Simulation summary

compound	symmetry	system	functional	result	experiment
Ba2TaIrSe6	Pnnm	-	PBEsol	formation energy from the elements -1.17 eV atom⁻¹	-
Cs6Au3Bi	C2/m	-	PBE	calculated minimum direct band gap 0.58 eV	-
Pd3Tl4Pb2	P6/mmm	-	r2SCAN	formation energy from the elements -0.11 eV atom⁻¹	-
NiAs-type VP	-	NM calculation	r2SCAN	D_calc 5.12 g/cm³; E_coh 4.92 eV atom⁻¹; Fermi-level density of states 0.606 per eV per atom	VP (P63/mmc): density = 4.993 g/cm³ (X-ray)
Cs3BiF6	Fm-3m	-	HSE06	calculated band gap Eg 5.79 eV	-
LiMnO2	C2/c	-	r2SCAN	D_calc 4.27 g/cm³; signed distance to the hull of all other phases (positive above) 25 meV per atom; E_coh 4.78 eV atom⁻¹	LiMnO2 (orthorhombic, Pmmn): density = 4.2 g/cm³
LiNi3AlO5	Cm	-	r2SCAN	calculated minimum direct band gap 2.58 eV	-
TlLuMg2O5	P63/mmc	-	r2SCAN	D_calc 6.82 g/cm³; signed distance to the hull of all other phases (positive above) 187 meV per atom; E_coh 5.09 eV atom⁻¹	-
ScTeCl	Pmmn	-	r2SCAN+rVV10	formation energy from the elements -1.87 eV atom⁻¹	-
TiMnBN	Cmcm	-	r2SCAN	formation energy from the elements -1.17 eV atom⁻¹	-
Pt2BPS2	P21	-	HSE06	cell volume per atom 14.4 Å^3/atom	-
NaBaAlF6	P4_2/mmc	-	DD-r2SCANH with spin-orbit coupling	offset of the lowest direct gap above the band gap computed with DD-r²SCANH 0.00 eV	-
FeAl	I4/mmm	-	r2SCAN	maximum local magnetic moment 2.50 μB; magnetisation μ0M 1.02 T; absolute DOS spin polarization at EF 1 %; energy of the lowest non-ferromagnetic order relative to the ferromagnetic state 36 meV per magnetic atom	FeAl (Pm-3m): ordered moment = 0 μB (for Fe)
RbCaH3	Pm-3m	-	r2SCAN+rVV10	calculated band gap Eg 3.71 eV	-
Li5AuO4	C2/m	-	PBE	cell volume per atom 10.5 Å^3/atom	-
MgNi2Sb	Fm-3m	-	r2SCAN	total magnetic moment per atom 0.00 μ_B/atom	-
H3PO2	P2_1	-	r2SCAN+D4	cell volume per atom 10.3 Å^3/atom	-
Zn2NBr	I-42d	-	HSE06	formation energy from the elements -0.44 eV atom⁻¹	-
Rb2AgTaS4	Fddd	-	r2SCAN	calculated band gap Eg 2.85 eV	-
Cs2CaMgCl6	Fm-3m	-	r2SCAN+rVV10	formation energy from the elements -2.52 eV atom⁻¹	-
YS2	P2_1/c	-	HSE06	calculated minimum direct band gap 1.99 eV	-
MgTa2S4	Pnnm	-	r2SCAN	total magnetic moment per atom 0.00 μ_B/atom	-
HfB	R-3m	-	PBE	total magnetic moment per atom 0.00 μ_B/atom	-
Rb2WCl6	I4/mmm	-	HSEsol	calculated band gap Eg 1.19 eV	-